In experiments on Sn (I41/amd), the volume is 27.06 Å³/atom (298 K, diffraction).
Q: What does r²SCAN+rVV10 give for type-VIII clathrate Sn?
A: The volume per atom is 38.2 Å^3/atom.

Q: What does DFT (r2SCAN) give for Co2ZnSi (P4/mmm)?
A: The volume per atom is 10.9 Å^3/atom.